Simulation summary

Fe3Ir8 (space group C2/m, no. 12) / r2SCAN+rVV10 / bulk modulus B: 313 GPa
Mg2AsN3 (space group Cmc2_1, no. 36) / r2SCAN / bulk modulus B: 141 GPa
Ba4B2ON4 (space group Cmce, no. 64) / r2SCAN / bulk modulus B: 59 GPa
Rb2Sr3I8 (space group C2/m, no. 12) / r2SCAN / bulk modulus B: 10 GPa
Ag2SnSe2S (space group Cmc21) / r2SCAN / bulk modulus B: 47 GPa
KV3O7 (space group Pmmn, no. 59) / r2SCAN+U / bulk modulus B: 34 GPa
Sc2Ir6C (space group Fm-3m) / r2SCAN / bulk modulus B: 280 GPa
WOsB4 (space group P-6m2, no. 187) / r2SCAN / bulk modulus B: 335 GPa
CaNi12B6 (space group R-3m, no. 166) / r2SCAN / bulk modulus B: 195 GPa
Cu2Hg3P10 (space group R3m, no. 160) / r2SCAN / bulk modulus B: 71 GPa
Sc2Ru (space group I4/mcm) / r2SCAN / bulk modulus B: 101 GPa
SrLa4H10 (space group R-3m, no. 166) / r2SCAN / bulk modulus B: 57 GPa
BaAl4S7 (space group Pmn21) / r2SCAN+rVV10 / bulk modulus B: 40 GPa
Li3SrPd (space group P-1, no. 2) / r2SCAN / bulk modulus B: 21 GPa
Hf6Co8Be15 (space group Fm-3m, no. 225) / r2SCAN / bulk modulus B: 147 GPa
α-ScO(OH) (space group Pnma, no. 62) / r2SCAN+rVV10 / bulk modulus B: 113 GPa [measured: bulk modulus 101 GPa (powder, in situ X-ray diffraction to 4.12 GPa)]
K3NaP2O6F2 (space group P-3m1) / r2SCAN / bulk modulus B: 38 GPa
MgO (space group Fm-3m) / r2SCAN+rVV10 / bulk modulus B: 170 GPa [measured: bulk modulus 163 GPa (300 K, adiabatic)]
Na4MgSi2Se6 (space group C2, no. 5) / r2SCAN / bulk modulus B: 31 GPa
OsBr2F2 (space group Cmmm) / r2SCAN+rVV10 / bulk modulus B: 25 GPa
L12 MnZn3 (space group Pm-3m, no. 221) / r2SCAN / bulk modulus B: 96 GPa
Magnéli phase V5O9 / r2SCAN+rVV10 / bulk modulus B: 219 GPa
Ca5Al2 (space group Ibam, no. 72) / r2SCAN / bulk modulus B: 29 GPa
LaNi2H6 (space group P6/mmm, no. 191) / r2SCAN / bulk modulus B: 101 GPa